When ordered Mg₀.₂₅Zn₀.₇₅Te in P-43m (carriers: holes, per-atom: 0.05) is calculated with r²SCAN, the superconducting Tc at 0.05 holes/atom (r2SCAN) is 0.0 K, the Tc (anisotropic, r2SCAN, 0.05 holes/atom) is 0.0 K, the λ (r2SCAN, 0.05 holes/atom) is 0.208 and the r2SCAN logarithmically averaged phonon energy ħω_log at a doping of 0.05 holes per atom is 9.2 meV.
We ran r²SCAN+rVV10 on K1 P2 S6 Sb1 in P2₁ and found that its V/N is 24.4 Å^3/atom. Experiment gives it a volume of 24.63 Å³/atom (293 K, diffraction).
We ran HSE06 on MnGa2O4 in Imma and found that its theoretical smallest valence-to-conduction band separation at the same k-point is 1.33 eV.
When Mn₃Pd₇ intermetallic in C2/m is calculated with r²SCAN, the formation energy per atom is -0.41 eV/atom.
When ordered Cd₀.₇₅Zn₀.₂₅S in P-43m is calculated with HSEsol, the theoretical smallest valence-to-conduction band separation at the same k-point is 2.26 eV, the theoretical band gap including spin-orbit coupling is 2.24 eV, the crystal density is 4.76 g/cm^3 and the energy above the convex hull of competing phases is 12 meV per atom.
We ran r²SCAN+rVV10 on the (100) surface of GeSiS4 in I-4 and found that its E_vac − E_VBM is 6.36 eV.
We ran r²SCAN on pseudowollastonite-type strontium germanate and found that its κL along the highest-κ direction at 300 K (r2SCAN, BTE) is 2.80 W/mK.
We ran r²SCAN on As1 Hf1 Se1 (010) in Immm and found that its work function φ is 4.95 eV.
We ran r²SCAN on Ag2 Ge1 Hg1 S3 Se1 (110) in Pmn2₁ and found that its surface energy γ is 0.20 J/m2.
When hexagonal lanthanum oxide is calculated with Boltzmann equation in the hybrid HSE06, the ratio of coherences' conductivity κC to total lattice thermal conductivity at 300 K (Boltzmann equation, HSE06) is 9.07 %, the ratio of the largest to the smallest principal lattice thermal conductivity at 300 K calculated with the HSE06 hybrid functional is 1.06, the HSE06 lattice thermal conductivity along the least conductive direction at 300 K is 3.26 W/mK, the mean relative phonon linewidth at 300 K (HSE06) is 4.7 % and the average lattice thermal conductivity at 300 K from the Boltzmann transport equation (HSE06) is 3.38 W/mK.
When SrRh₃As₂ (strontium rhodium arsenide) in C2/m is calculated with r²SCAN, from the Fermi surface, the mean plasma energy ħω_p is 2.32 eV.
We ran HSE06 on SrBi₂Te₄ (strontium bismuth telluride) in R-3m and found that its theoretical smallest valence-to-conduction band separation at the same k-point is 1.12 eV.
We ran r²SCAN+rVV10 on PbSnO3 in R-3 and found that its cutoff MFP giving half of the total lattice thermal conductivity at 300 K by the BTE with the r2SCAN meta-GGA is 115.1 nm, its average lattice thermal conductivity κL at 300 K without isotope scattering (Boltzmann transport equation, r2SCAN) is 8.70 W/mK and its four-phonon contribution to the total scattering rate of heat-carrying phonons at 300 K (BTE, r2SCAN) is 6.7 %.
We ran HSE06+D3 on AgZn2GaTe4 in I-42m and found that its formation energy per atom is -0.41 eV/atom.
We ran r²SCAN on the (111) surface of Ta₂Be intermetallic in I4/mcm and found that its work function φ is 4.16 eV.
We ran GGA-PBEsol on S1 Sb3 Zr5 (21-32) in P6₃/mcm and found that its surface energy γ is 1.35 J/m2.
When Cu2 Mg1 Si1 Te4 (001) in I-42m is calculated with r²SCAN (remark: may be polar), the surface energy γ is 0.86 J/m2.
When LaMg₂Bi₂ intermetallic in P-3m1 is calculated with r²SCAN+rVV10, with independent particles, the Im(ñ) of the film at 193 nm is 2.17, the 193 nm refractive index (RI) of the film is 0.71 and the layer thickness d (OD = 3, λ = 193 nm) is 53 nm.
We ran r²SCAN+rVV10 on ordered CdTe₀.₈S₀.₂ (010) in Imm2 and found that its surface energy γ is 0.37 J/m2.
We ran r²SCAN+U on cobalt(II) iodate in P2₁ and found that its modulus of rigidity (G) is 22 GPa and its Young's modulus (Y) is 54 GPa.
We ran HSE06 on STGS in P321 and found that its theoretical smallest valence-to-conduction band separation at the same k-point is 5.90 eV.
We ran r²SCAN on SrY₈Co₄ intermetallic in I4/m and found that its V/N is 28.4 Å^3/atom.
We ran perturbation theory (r²SCAN) on Hg₂ZnS₃ (mercury zinc sulfide) in Cmc2₁ (temperature: 300, bands: hse06, carriers: electrons, doping: 18) and found that its high-frequency dielectric constant used as input to AMSET is 7.7.
When Sc₆Co₂H (scandium cobalt hydride) in P2₁/c is calculated with r²SCAN, the V/N is 17.9 Å^3/atom.